* Bi5SbS4Te5 (space group P3m1), +2% biaxial strain in the (0001) plane: r²SCAN0 calculated smallest direct gap 1.379 eV
* bismuth fluoride (BiF4) (space group P1): SCAN calculated smallest direct gap 1.797 eV
* strontium calcium palladium oxide (SrCaPd2O6) (space group Amm2), -2.4% uniaxial strain along [010]: HSE06 hybrid DFT calculated smallest direct gap 2.176 eV
* strontium metatantalate (space group P-31m), +2.4% biaxial strain in the (10-10) plane: HSE06 hybrid DFT calculated smallest direct gap 6.008 eV, E(ε) − E(0) 7.684 meV/atom, average in-plane stress (σxx + σyy)/2 (tensile > 0) 3.645 GPa; vs lab value: unstrained SrTa2O6 (orthorhombic, Pnma): band gap 4.4 eV
* SiSn (space group P-3m1), +1% uniaxial strain along [11-20]: evGW@r²SCAN (remark: doubtful) calculated smallest direct gap 0.740 eV
* C4H4O2 (space group P21): HSE06+D3 calculated smallest direct gap 5.047 eV
* YAlO3 (space group Pnma): DD-PBE0 calculated smallest direct gap 8.015 eV
* SrYF5 (space group P4/mmm): evGW0@r²SCAN calculated smallest direct gap 10.66 eV
* Ga2Al4P5As (space group P3m1): HSE06 hybrid DFT calculated smallest direct gap 2.652 eV, median optical transition energy 5.650 eV
* C4H5BrClN3 (space group P-1), +4.5% biaxial strain in the (001) plane: r²SCAN+D3(BJ) calculated smallest direct gap 2.823 eV
* Al3B3N3SbP2 (space group P31m), +1.5% biaxial strain in the (0001) plane: evGW0@PBEsol calculated smallest direct gap 1.349 eV, median optical transition energy 6.462 eV
* Cd4HgS4Te (space group Imm2): r2SCAN meta-GGA calculated smallest direct gap 0.645 eV
* Nb2Co2SiGe (space group P-4m2), -2.4% uniaxial strain along [001]: r2SCAN meta-GGA calculated smallest direct gap 1.386 eV
* C4H4GaI3N2 (space group P-1): rVV10 calculated smallest direct gap 2.113 eV
* BiSbTe3, two-dimensional crystal: HSEsol calculated smallest direct gap 1.392 eV
* bismuth dioxide (space group C2/c), +3% biaxial strain in the (100) plane, other dimensions held: optB88-vdW calculated smallest direct gap 0.948 eV; vs lab value: unstrained BiO2 (C2/c): optical gap 2.0 eV (at an unstated temperature)
* SnClI (space group Pnma), +1% uniaxial strain along [010]: HSE06@PBE calculated smallest direct gap 3.108 eV
* Sr3Al3Si2SbO14 (space group P321), -0.75% biaxial strain in the (0001) plane: HSE06 hybrid DFT calculated smallest direct gap 6.124 eV, E(ε) − E(0) 0.974 meV/atom, average in-plane stress (σxx + σyy)/2 (tensile > 0) -1.418 GPa
* P4SiSe8 (space group F-43m), on the lattice of V4SiSe8: HSE06 hybrid DFT calculated smallest direct gap 1.746 eV
* Bi2GeO5 (space group Cmc21), -1% biaxial strain in the (100) plane: HSE06 hybrid DFT calculated smallest direct gap 3.950 eV; vs lab value: Bi2GeO5 (orthorhombic, Cmc21): optical gap 3.35 eV (powder, nanostructure, from absorption edge near 370 nm, nanosheet microflowers, UV-vis diffuse reflectance)
* lutetium niobate (space group P2/c), on the lattice of BiNbO4: HSE06 hybrid DFT calculated smallest direct gap 5.204 eV
* B3AlP3As (space group Pmm2): HSE06 hybrid DFT calculated smallest direct gap 0.803 eV
* C4H20B4Cl2N2O6 (space group P-1), at 0.5 GPa: HSE06+D3 calculated smallest direct gap 5.435 eV
* C7H4Cl2O (space group P21), -1.5% biaxial strain in the (001) plane: HISS calculated smallest direct gap 4.197 eV
* sodium gallium telluride (NaGaTe2) (space group P-4m2), +1% biaxial strain in the (001) plane: DFT-LDA (remark: doubtful: the gap is so narrow that the bands may be crossed or inverted) calculated smallest direct gap 0.209 eV
* PbZn3Se3Te (space group Imm2), on the lattice of CdZn3Se3Te: HSE06 hybrid DFT calculated smallest direct gap 1.587 eV
* Cd6BeS3Te4 (space group R3m), at 8 GPa: HSE06 hybrid DFT calculated smallest direct gap 1.004 eV
* gold gallium tin selenide (AuGaSnSe4) (space group I-4): evGW0@PBEsol calculated smallest direct gap 1.206 eV
* Pb3GeSe4 (space group R-3m), on the lattice of Pb3SnSe4: DFT (PBEsol) calculated smallest direct gap 0.194 eV
* RbAgSiH6 (space group P312): r2SCAN meta-GGA calculated smallest direct gap 1.524 eV
* magnesium germanium arsenide (space group I-42d): HSE06 hybrid DFT calculated smallest direct gap 1.526 eV, median optical transition energy 4.426 eV
* C20H8S2 (space group P21/c), at 2 GPa: PBEsol+D3(BJ) calculated smallest direct gap 1.944 eV